Measurements on Ni3Si (cubic, Pm-3m) at ambient pressure find a density of 7.9 g/cm³. Measurements on Ni3Si (Pm-3m) at ambient pressure find a = 3.504 Å. Ni3Si [Pm-3m, No. 221] (at 1.5 GPa) was studied in PBEsol, where its a-axis length equals 3.454 Å, its density equals 8.228 g/cm^3, its mean nearest-neighbour distance equals 2.442 Å, its distance from nickel to the closest atom in its first coordination shell equals 2.442 Å, its longest Ni bond length in the first coordination shell equals 2.442 Å and its relative volume change equals -0.616 %.